strontium gallium tantalate (I4/m), uniaxial strain ∥ [001]: -2% / PBEsol (remark: without LO-TO splitting) / highest Γ-point phonon frequency 856 cm-1
sodalite-type magnesia / LDA (remark: doubtful: it includes the strain energy of another functional's geometry) / energy difference ΔE vs. the rock salt (B1) structure 236.9 meV/atom
K2TaSbO6 (P4/mmm) / rSCAN / calculated band gap 1.25 eV
hydrogen (Cmmm), +0.75% [010]/[100] shear strain / rev-vdW-DF2 / elastic strain energy 0.018 meV/atom / τ 0.011 GPa
GeHfO₄ (Cmmm) / WC / cell volume per atom 11.1 Å3/atom; vs lab value: GeHfO4 (I41/a): volume = 10.34 Å³/atom (diffraction)
zinc-blende GaAs (F-43m) / PBEsol+D3 / polycrystalline shear modulus in the Voigt-Reuss-Hill approximation 42.76 GPa / isotropic Young's modulus in the Voigt–Reuss–Hill (VRH) scheme 106.8 GPa / elastic stiffness coefficient c11 109.2 GPa / elastic stiffness coefficient c12 51.79 GPa / elastic stiffness coefficient c44 55.85 GPa; vs lab value: shear modulus = 46.6 GPa, Young's modulus = 120 GPa (zincblende), C11 = 118.8 GPa (single crystal, 293 K, ultrasonic), C12 = 53.8 GPa (zinc blende, 300 K), C44 = 59.4 GPa (at room temperature, on a single crystal)
Ga3ScO6 (R3), on the lattice of Ga3AlO6 / PBE / elastic stiffness coefficient c13 182.3 GPa / elastic stiffness coefficient c33 351.7 GPa / elastic stiffness coefficient c44 92.92 GPa / Poisson's ratio from the Hill-averaged bulk and shear moduli 0.340 / polycrystalline longitudinal sound velocity 8.059 km s⁻¹ / polycrystalline shear wave velocity 3.971 km s⁻¹
CuSnO₂, nanosheet / PBEsol (remark: doubtful) / vacuum work function 5.25 eV
BaPbTi2O6 (Amm2) / SevenNet-0 (machine-learned potential) / cell volume per atom 13.3 Å3/atom
rhombohedral FeF3 (R-3c), -1.5% biaxial strain in the (0001) plane / PBE+U / magnetic moment per atom 0.00 μB per atom
TaW₆ (C2/m), under biaxial strain of -3.6% in the (001) plane / r2SCAN / cell volume per atom 15.5 Å3/atom
MoSSe, nanosheet / vdW-DF-cx / calculated band gap 1.64 eV